Simulation summary

crystal & symmetry & system & method & formation energy from the elements [eV per atom] & observed \\
\hline
ScAgAu3 & I4/m, tetragonal & disordered solid solution & r2SCAN & -0.52 & - \\
hexagonal La2O2S & P-3m1 & - & r2SCAN & -3.46 & formation enthalpy = -1724 kJ/mol (powder, average of compiled experimental values) \\
La2O2(O2) & C2/m, monoclinic & - & r2SCAN & -3.14 & - \\
In7GaO12 & C2/c, monoclinic & - & r2SCAN & -1.86 & - \\